First-principles data

Task: estimate the HSE06 result for the (100) facet of PdCo2Si2 in No. 127 (9.9 Å thick film).
Answer: theoretical VBM–CBM gap 0.00 eV

Q: What does EV93 give for the (11-20) facet of Cs2SiH6 in No. 164 (5.7 Å thick film)?
A: The theoretical VBM–CBM gap is 1.44 eV.

Q: What does HSE03 give for the (11-20) surface of AgInSe2 in R3m (8.6 Å film)?
A: The theoretical VBM–CBM gap is 1.36 eV.
In the lab, bulk AgInSe2 (I-42d) shows a band gap of 1.2 eV.

Task: estimate the HISS result for silver aluminum disulfide in No. 33.
Answer: theoretical VBM–CBM gap 3.89 eV
When AgAlS2 (I-42d) is measured, the band gap is 3.13 eV (single crystal, room-temperature gap).